Computed values

GGA-PBE run on wurtzite gallium nitride, (10-10) slab, d_slab = 11.0 Å finished: E_vac − E_VBM = 5.71 eV; vs measured: GaN (P63mc): ionisation energy = 7.5 eV (p-type; sum of electron affinity and band gap)
r²SCAN run on As1 In2 P1 (P-4m2) finished: bulk modulus K = 63 GPa
HSE06+D3(BJ) run on Al2 As1 P1 (R3m), neutral As-on-Al antisite (AsAl) (next to 1 As and 3 P), supercell size: 28 atoms finished: calculated width of the largest electronic gap close to E_F = 1.031 eV, calculated occupied-unoccupied gap = 1.031 eV
SevenNet-0 (machine-learned potential) run on rock-salt LaO (Fm-3m), F substituting for O, 1 in 16 finished: substitution energy = 0.74 eV
r²SCAN run on C15 Be2Ta, Mo at the Ta position (MoTa), 1 in every 8 substituted finished: substitution energy = -0.50 eV
GGA-PBE run on orthorhombic lead(II) fluoride, (010) slab, d_slab = 7.7 Å finished: electron affinity (EA) = 1.98 eV
HSE06@PBE run on Al1 Ga2 O12 Tl3 Zn3 (Cm) finished: calculated E_gap = 2.03 eV
PET-MAD-S 1.6 (machine-learned potential) run on Ta2NbCN2 (Amm2), (010) surface, 18.5 Å film finished: surface energy σ = 3.14 J m⁻²
GGA-PBE run on Ag1 Ti1 (P4/nmm) finished: DOS within ~0.4 eV of E_F = 0.522 states/eV per atom
HSE06@PBE run on Cd2 Se1 Te1 (R3m) (remark: doubtful) finished: calculated width of the largest electronic gap close to E_F = 1.020 eV
DFT-LDA run on Ge1 Si1 W1 (P3212), (0001) slab, d_slab = 6.7 Å finished: electron work function = 4.62 eV
GGA-PBEsol run on orthorhombic indium monosulfide (Pnnm) finished: a-axis lattice constant = 4.368 Å, unit-cell parameter b = 10.66 Å, lattice constant c = 3.942 Å, volumetric mass density = 5.317 g cm⁻³, avg. NN distance r_NN = 2.514 Å, closest atom–atom distance = 2.514 Å; vs measured: a = 4.451, b = 10.65, c = 3.946 Å (orthorhombic, single crystal, 275 K, single-crystal X-ray diffraction, on the paper's own axes), density = 5.18 g/cm³